DFT results

CuRu2Hf (P4/mmm)
functional: hybrid DFT (HSE06)
computed band gap: 0.0 eV

Ga3AlIn2Se6 (P-1), P-1 chemical order, 20% hetero-pairs
functional: r2SCAN+D3(BJ)
computed band gap: 1.2 eV

Pd2MgCaSi2 (P-3m1), +1% uniaxial strain parallel to [11-20]
functional: hybrid DFT (HSE06)
computed band gap: 0.0 eV

MnIn12 (Im-3)
functional: MS-PBEl
computed band gap: 0.0 eV

CrV6Ge (Pm-3), +1.2% uniaxial strain parallel to [001]
functional: DFT (r2SCAN)
computed band gap: 0.0 eV

Ge3Bi2Te6 (R-3m), [1-100]–[0001] shear strain: +1.8%
functional: DFT (LDA)
computed band gap: 0.4 eV
experimental value: unstrained Ge3Bi2Te6 (R-3m): band gap = 0.24 eV (0 K, intrinsic conductivity against temperature)

BaP2O6 (C2/c)
functional: r2SCAN0
computed band gap: 8.3 eV

Ir2GeSi (P4/nmm)
functional: DFT (LDA)
computed band gap: 0.0 eV

Zn3Lu2Si (Fmmm), in the Sc2Zn3Si lattice
functional: HISS
computed band gap: 0.0 eV

Al2In2BP5 (Cm), (010) biaxial strain, ε = +1.2%
functional: GW (G0W0@r2SCAN)
computed band gap: 1.5 eV

SrPtIn6 (P4/mmm)
functional: AM05
computed band gap: 0.0 eV

Ti2FePdAs2 (I-42d), at 2.5 GPa
functional: hybrid DFT (HSE06)
computed band gap: 1.3 eV